Task: estimate the r²SCAN result for CsRbPdCl6 (space group F-43m, #216).
Answer: calculated band gap Eg 1.53 eV

Task: estimate the SevenNet-0 (machine-learned potential) result for Zn2SSe(10-10) (space group P63mc, #186) (10.3 Å slab).
Answer: surface formation energy 0.43 J m-2

Q: What does PBEsol give for epsilon-FeSi-type nickel monosilicide(001) (8.9 Å slab)?
A: The WF is 4.78 eV.
Experimentally, NiSi (Pnma) has a work function of 4.7 eV.

Task: estimate the PBE result for NiCoSi4 (space group R-3m, #166).
Answer: ΔEf -0.44 eV atom⁻¹

Q: What does PBE give for LaY4N5(11-20) (space group R-3m, #166) (3.5 Å slab)?
A: The electron affinity χ is 1.82 eV.

Task: estimate the PBE result for AlVO4 (space group I-4m2).
Answer: cell volume per atom 10.4 A^3/atom

Task: estimate the PBEsol result for the (11-20) surface of HfZrN2 (space group P-6m2) (7.9 Å film).
Answer: density of electronic states g(E) within roughly 0.2 eV on either side of the Fermi level 0.550 states/eV per atom

Task: estimate the LDA result for an ultrathin sheet of chromium silicon telluride (CrSiTe3) (space group R-3, #148) (1-layer slab).
Answer: maximum site-projected spin moment 2.854 μB

Task: estimate the PBEsol result for Si3GeC2(010) (space group Cc, #9) (10.1 Å slab).
Answer: surface formation energy 1.52 J m-2

Q: What does PBEsol give for cristobalite silica(001) (space group P41212, #92) (8.9 Å slab) (remark: doubtful: it includes the strain energy of another functional's geometry)?
A: The surface formation energy is 2.05 J m-2.
Experiment gives SiO2 (amorphous) a mean surface energy of 0.259 J/m² (296 K, surface enthalpy, dried precipitated silica gel, heat of solution calorimetry).

Q: What does PBE+D3(BJ) give for HfTiSe2Te2 (space group P2/m)?
A: The ΔEf is -0.98 eV atom⁻¹.

Q: What does LDA give for baddeleyite-type titanium dioxide(001) (space group P21/c, #14) (10.0 Å slab)?
A: The ionization potential is 7.94 eV.
Experiment gives TiO2 (P42/mnm) an ionisation energy of 7.57 eV (single crystal, (001) face, UPS work function plus XPS valence-band edge).

Q: What does mBJ give for 3C-germanium carbide?
A: The calculated largest eigenvalue gap in the neighborhood of the Fermi level is 2.438 eV and the calculated HOMO-LUMO gap is 2.438 eV.

Task: estimate the PBE result for RhCo4Ni2(11-20) (space group R3m, #160) (3.8 Å slab).
Answer: net spin moment 1.41 μB/atom

Q: What does PET-OMAD-S (machine-learned potential) give for NbCrGe (space group P-62m, #189)?
A: The cell volume per atom is 14.3 A^3/atom.

Task: estimate the PBE result for Ni3Cu (space group I4/mmm, #139).
Answer: ΔEf 0.03 eV atom⁻¹